Benchmark for AgFeS2 (I-42d)

Volume. Experiment gives 20.04 Å³/atom (diffraction) and 20.62 Å³/atom (diffraction). Calculations give 20.66 Å³/atom with PBE, 20.44 Å³/atom with r²SCAN+rVV10 and 20.77 Å³/atom with r2SCAN.

Lattice constant a. Experiment gives 5.66 Å (chalcopyrite, 298 K). Calculations give 5.654 Å with r2SCAN.

Lattice constant c. Experiment gives 10.32 Å (E1_1 type), 10.3 Å (chalcopyrite, 298 K), 10.34 Å (lenaite, tetragonal) and 10.848 Å (diffraction). Calculations give 10.39 Å with r2SCAN.